Computed values

PET-OMAD-S (machine-learned potential) gives Ti$_2$Ru intermetallic (space group Cmcm) a mean atomic volume of 14.8 Å³/atom.

HSE06 predicts that MgCu4Sn (space group F-43m) (-1% biaxial strain in the (001) plane) has a calculated band-gap energy of 0.00 eV.

SCAN predicts that SrTaNO$_2$ (space group P4mm) has a mean atomic volume of 13.5 Å³/atom.

Measurements on VSi2 (P6422) find a volume of 12.82 Å³/atom (diffraction). optPBE-vdW predicts that C40 vanadium disilicide (space group P6$_4$22) has a mean atomic volume of 13.0 Å³/atom.

r2SCAN predicts that LuYO3 (space group P21/m) has a unit-cell edge length a of 5.430 angstrom, a lattice parameter b of 3.702 angstrom, a c lattice constant of 8.042 angstrom, a density ρ of 6.443 g/cm3, an average nearest-neighbor distance ⟨d$_{NN}$⟩ of 2.165 angstrom and a conventional unit cell angle β of 96.11 deg.

PBEsol predicts that KLiSe (potassium lithium selenide) (space group P4/nmm) has a bulk modulus B$_0$ of 27 GPa.

Experimentally, unstrained SrO2 (I4/mmm) has a volume of 13.76 Å³/atom (diffraction). OFR2 gives SrO$_2$ (strontium peroxide) (space group Cmcm) (ε$_{biax}$ = +2% in the (001) plane) a mean atomic volume of 17.6 Å³/atom.

HSE06 predicts that Mg2Al3GaO8 (space group Cm) has a density ρ of 4.459 g/cm3, an average nearest-neighbor distance ⟨d$_{NN}$⟩ of 1.907 angstrom, a unit-cell edge length a of 9.249 angstrom, a lattice parameter b of 2.796 angstrom, a c lattice constant of 9.425 angstrom and a conventional unit cell angle β of 90.26 deg.

PBEsol predicts that BeHgCdTe$_3$ (beryllium mercury cadmium telluride) (space group Imm2) has an aggregate shear-wave velocity V$_S$ of 1.678 km/s and a θ$_D$^el of 180.6 K.

r2SCAN gives In$_2$GaAlS$_4$ (indium gallium aluminum sulfide) (space group I-4) a calculated direct band gap of 2.135 eV.

In experiments on unstrained InP (F-43m), the volume is 25.27 Å³/atom (diffraction). CHGNet 0.3.0 (machine-learned potential) predicts that zinc-blende InP (space group F-43m) (-1% biaxial strain in the (110) plane) has a mean atomic volume of 26.3 Å³/atom.

PET-MAD-S 1.6 (machine-learned potential) predicts that Na$_2$CdSbH (space group P4/mmm) has a c$_{44}$ of 28.93 GPa, a Voigt-Reuss-Hill Poisson ratio ν$_{VRH}$ of 0.226, an isotropic aggregate V$_P$ of 3.822 km/s, an aggregate shear-wave velocity V$_S$ of 2.273 km/s and a θ$_D$^el of 278.8 K.

HSE06 gives Mg$_2$Zn$_2$S$_3$Te (space group R3m) (under biaxial strain of +1.5% in the (0001) plane, other dimensions fixed) (remark: without LO-TO splitting) an ω$_{max}$(Γ) of 383 1/cm.

HSE06 predicts that Sr$_2$Ca$_2$Ru$_4$SiGe$_3$ (space group I4mm) (ε$_{biax}$ = +0.8% in the (001) plane) has a calculated band-gap energy of 0.00 eV.

HSE06 gives ScPd$_2$Zn$_3$ intermetallic (space group P6/mmm) a mean density of states in a window of roughly ±0.2 eV centred on E$_F$ of 0.498 states/eV per atom, a Voigt–Reuss–Hill shear modulus of 45.00 GPa, a Young's modulus (Voigt–Reuss–Hill average) of 119.4 GPa, a c$_{11}$ of 166.4 GPa, a c$_{12}$ of 82.97 GPa and a c$_{13}$ of 82.07 GPa.

CHGNet 0.3.0 (machine-learned potential) gives Sc2Co3Ga (space group R-3m) (at 2.5 GPa) (remark: without LO-TO splitting) an ω$_{max}$(Γ) of 267 1/cm.